First-principles data

Q: What does r2SCAN meta-GGA give for K3VAs2 (Ibam)?
A: The site magnetic moment (max.) is 1.89 μ_B, the magnetization is 0.12 T, the spin polarization ratio at the Fermi energy (absolute value) is 100 % and the min(E_non-FM) − E_FM is 6.4 meV per magnetic atom.

Q: What does r2SCAN meta-GGA give for CuINa2O6 (No. 14)?
A: The V/N is 10.7 Å³/atom.

Task: estimate the r2SCAN+rVV10 result for Hg3Te4Tl2 (No. 15).
Answer: theoretical bandgap 0.96 eV
Experimentally, it has an optical gap of 0.9 eV (at an unstated temperature).

Q: What does r2SCAN meta-GGA give for SrFe2OS2 (Pmmn)?
A: The site magnetic moment (max.) is 2.92 μ_B, the magnetization is 0.00 T and the min(E_non-FM) − E_FM is -78 meV per magnetic atom.
Experiment gives it an ordered moment of 3.31 μB (for Fe, 10 K, neutron powder diffraction).

Task: estimate the r2SCAN+rVV10 result for Br6OsS2 (No. 15).
Answer: net magnetic moment μ 0.00 μB/atom

Q: What does r2SCAN+U give for MnFe5O8 (C2/m)?
A: The V/N is 10.8 Å³/atom.

Task: estimate the r2SCAN meta-GGA result for BaCu2Sb2 (No. 139).
Answer: formation enthalpy -0.51 eV atom⁻¹

Task: estimate the r2SCAN meta-GGA result for BaPdP2 (Cmcm).
Answer: formation enthalpy -0.72 eV atom⁻¹